First-principles data

Q: What does LDA give for Fe3B2 [P4/mbm] (compare: mixture)?
A: The volume in LDA is 8.05 Å³ per atom, the formation energy in LDA is -0.286 eV per atom and the largest moment on an atom in LDA is 1.54 μB.

Task: estimate the LDA result for NbRh6Be5 [Immm] (compare: mixture).
Answer: volume in LDA 11.19 Å³ per atom and formation energy in LDA -0.612 eV per atom

Task: estimate the LDA result for Ti3ZnN [Cmcm] (compare: mixture).
Answer: volume in LDA 12.85 Å³ per atom and formation energy in LDA -1.086 eV per atom

Q: What does LDA give for Heusler Fe2VAl (compare: elements)?
A: The volume in LDA is 10.89 Å³ per atom and the formation energy in LDA is -0.459 eV per atom.

Q: What does LDA give for titanium(III) nitride (compare: elements)?
A: The volume in LDA is 9.07 Å³ per atom and the formation energy in LDA is -2.147 eV per atom.
As measured, it has a volume of 9.51 Å³/atom (diffraction) and a formation enthalpy of -80.5 kcal/mol, or -1.75 eV/atom (face-centred cubic).

Task: estimate the LDA result for alpha-ThSi2-type lanthanum digermanide [I4_1/amd] (compare: elements).
Answer: volume in LDA 22.67 Å³ per atom and formation energy in LDA -0.732 eV per atom

Q: What does LDA give for MgPd2Sn2 [P-3m1] (compare: elements)?
A: The volume in LDA is 18.85 Å³ per atom and the formation energy in LDA is -0.592 eV per atom.

Q: What does LDA give for Ca2Ir2Si [C2/c] (compare: elements)?
A: The volume in LDA is 19.26 Å³ per atom and the formation energy in LDA is -0.763 eV per atom.
Measurements on Ca2Ir2Si (C2/c) find a volume of 20.21 Å³/atom (diffraction).

Task: estimate the LDA result for YHf2N3 [P-3m1] (compare: mixture).
Answer: volume in LDA 11.92 Å³ per atom and formation energy in LDA -2.133 eV per atom

Task: estimate the LDA result for LaPtGe [I4_1md] (compare: elements).
Answer: volume in LDA 21.91 Å³ per atom and formation energy in LDA -1.091 eV per atom

Task: estimate the LDA result for UNbC2 [R-3m] (compare: elements).
Answer: volume in LDA 12.33 Å³ per atom, formation energy in LDA -0.442 eV per atom and largest moment on an atom in LDA 0.00 μB

Task: estimate the LDA result for Ni3In2Se2 [R-3m] (compare: mixture).
Answer: volume in LDA 16.04 Å³ per atom, formation energy in LDA -0.365 eV per atom and largest moment on an atom in LDA 0.00 μB

Task: estimate the LDA result for pyrochlore Ca2Ir2O7 (compare: mixture).
Answer: volume in LDA 11.55 Å³ per atom, formation energy in LDA -1.994 eV per atom and largest moment on an atom in LDA 0.11 μB